Computed values

Task: estimate the revTPSS result for CsCl-type CaHg.
Answer: total magnetic moment per atom 0.00 Bohr magnetons per atom

Q: What does r2SCAN+rVV10 give for Ba5Bi3O [I4/mcm]?
A: The density is 6.40 g/cm³, the energy relative to the most stable decomposition products is 4 meV per atom and the cohesive energy is 3.99 eV/atom.

Task: estimate the HSE06 hybrid DFT result for B6Ba7HfO18 [R-3].
Answer: calculated band-gap energy 6.00 eV

Task: estimate the r2SCAN meta-GGA result for the Cu6P5Sr2(116) surface [I4/mmm].
Answer: surface energy 0.78 J m-2

Q: What does r2SCAN+U give for CaCoF5 [C2/c]?
A: The total magnetic moment per atom is 0.00 Bohr magnetons per atom.

Q: What does r2SCAN meta-GGA give for Co3Pt3Ti2 [Pmmm]?
A: The atomic volume is 13.4 Å^3/atom.

Q: What does DFT (PBEsol) give for Ti3NbAl2 [P-3m1]?
A: The total magnetic moment per atom is 0.00 Bohr magnetons per atom.

Task: estimate the r2SCAN meta-GGA result for the BaLu2Te4(001) surface [Pnma].
Answer: surface energy 0.53 J m-2

Q: What does r2SCAN meta-GGA give for B2 MgO?
A: The atomic volume is 9.0 Å^3/atom.
In the lab, MgO (Fm-3m) shows a volume of 9.34 Å³/atom (diffraction).

Q: What does r2SCAN meta-GGA give for BaO4Ru [P21/c]?
A: The largest atomic magnetic moment is 0.79 μ_B, the Js is 0.00 T and the E(lowest non-FM order) − E(FM) is -5 meV per magnetic atom.

Q: What does AFQMC on cohesion (with the RPA's size correction) give for ilmenite-type CaO3Sn?
A: The E_coh (AFQMC) is 5.215 eV/atom and the fraction of the cohesive energy due to electron correlation is 39 %.

Q: What does r2SCAN+rVV10 give for Au2S2SeSn [Cmc21]?
A: The bulk modulus is 24 GPa.

Q: What does r2SCAN+rVV10 give for GdLaO2 [R-3m]?
A: The shear modulus μ is 83 GPa and the Young's modulus E is 206 GPa.

Task: estimate the r2SCAN meta-GGA result for AgF5Li2 [C2/c].
Answer: calculated band-gap energy 0.75 eV

Task: estimate the r2SCAN meta-GGA result for the B6Fe20Nb3(111) surface [Fm-3m].
Answer: workfunction 4.29 eV

Q: What does r2SCAN meta-GGA give for Co2MgSc3 [R-3m]?
A: The shear modulus μ is 36 GPa and the Young's modulus E is 92 GPa.

Task: estimate the r2SCAN meta-GGA result for Nb7V [I4/mmm].
Answer: formation enthalpy 0.02 eV/atom

Task: estimate the r2SCAN meta-GGA result for CuNaO [I4/mmm].
Answer: bulk modulus 52 GPa

Q: What does r2SCAN+U give for Hg2VO4 [P21/c]?
A: The total magnetic moment per atom is 0.00 Bohr magnetons per atom.

Task: estimate the r2SCAN meta-GGA result for the FeB-type GeZr(210) surface.
Answer: workfunction 4.12 eV

Task: estimate the r2SCAN meta-GGA result for Al5O3N3 [Pmm2].
Answer: shear modulus μ 71 GPa and Young's modulus E 180 GPa

Task: estimate the r2SCAN meta-GGA result for γ-Ca3O8P2.
Answer: shear modulus μ 49 GPa and Young's modulus E 129 GPa
As measured, Ca3O8P2 (hexagonal, R3c) has a Young's modulus of 100 GPa (ceramic).

Task: estimate the r2SCAN meta-GGA result for the Fe6Ga(42-1) surface [C2/m].
Answer: workfunction 3.78 eV

Task: estimate the r2SCAN+rVV10 result for As2Mg2Zn [P3m1].
Answer: atomic volume 19.7 Å^3/atom